According to optB88-vdW, Ga2Sr (space group P6/mmm) (ε_[1-100] = -4.5%, uniaxial) has a DOS near EF (about ±0.2 eV) of 0.431 states/eV per atom, a mean Fermi velocity ⟨vF⟩ of 5.719 10⁵ m/s and a uniaxial stress (+ tensile, − compressive) of -5.185 GPa.

According to PET-MAD-S 1.6 (machine-learned potential), D0a Ni3Nb (under biaxial strain of +1.5% in the (001) plane) has a strain-induced change in total energy of 5.811 meV atom⁻¹ and an average of the two in-plane principal stresses (tension taken as positive) of 5.148 GPa.

When CdCsBr3 (P63/mmc) is measured, the optical gap is 4.1 eV (experimental value quoted from earlier work). According to HSE06@PBE, CdCsBr3 (space group P6_3/mmc) has a theoretical smallest direct gap of 4.056 eV.

At the LAK level, KCdCl3 (space group Pm-3m) shows a volume of 28.6 Å3/atom.

Experiment gives unstrained CsCl (Pm-3m) an electronic permittivity of 2.63 (290 K). Experiment gives unstrained CsCl (rock-salt, Fm-3m) a refractive index of 1.534 (at 589 nm, high-temperature phase). At the PBEsol level, rock-salt CsCl (space group Fm-3m) (+1% uniaxial strain along [111]) shows a lowest q = 0 optical phonon frequency ν_opt (minus sign if imaginary) of 97.15 cm-1, a mean high-frequency relative permittivity of 2.497, a mean long-wavelength refractive index of 1.580 and a birefringence n∥ − n⊥ relative to the optic axis of 0.003.

At the PBE level, FeCuBaYO5 (space group P4mm) (under biaxial strain of -1% in the (001) plane) (remark: doubtful) shows a spin polarization near EF of -14.61 % and an average of the two in-plane principal stresses (tension taken as positive) of -3.283 GPa.

As measured, unstrained MgNaF3 (Pnma) has a volume of 11.20 Å³/atom (175 K, diffraction). At the PET-OMat-S+D3(BJ) (machine-learned potential) level, perovskite MgNaF3 (space group Pnma) (under biaxial strain of +1.5% in the (001) plane) shows a volume of 11.6 Å3/atom.

According to HSE06, GaIn3N4 (space group P3m1) (+1.5% (0001) biaxial strain, out-of-plane dimension fixed) has a theoretical smallest direct gap of 0.920 eV.